At the HSE06 level, NaFe2BiO6 (R3, no. 146) (in the ferromagnetic phase) shows a theoretical energy gap of 0.42 eV. At the r²SCAN+SOC level, HfVS2Se2 (P-3m1, no. 164) shows a theoretical energy gap of 0.00 eV. At the PBEsol+SOC level, Cu3Au-type VPt3 (external pressure of 6 GPa) shows a theoretical energy gap of 0.00 eV. According to LDA, C18H4Cl4P4S4 (P-1, no. 2) (remark: doubtful: the cells may differ in a second way, such as a distortion that only some of them made, so their differences needn't come from the stated change) has a theoretical energy gap of 0.73 eV. At the HSE06 level, VSTe (P2/m) shows a theoretical energy gap of 0.00 eV. At the HSE06 level, hexagonal ZnTe (P63mc, no. 186) ([11-20] axis strained uniaxially by -1%) shows a theoretical energy gap of 2.15 eV. Measurements on ZnTe (P63mc) find a band gap of 2.3 eV (nanostructure, micro-photoluminescence of single nanowires at room temperature). According to r²SCAN+rVV10, SnMoS4 (P2/m, no. 10) has a theoretical energy gap of 0.00 eV. According to HSE06, VBBiO (P4/nmm, no. 129) has a theoretical energy gap of 0.00 eV.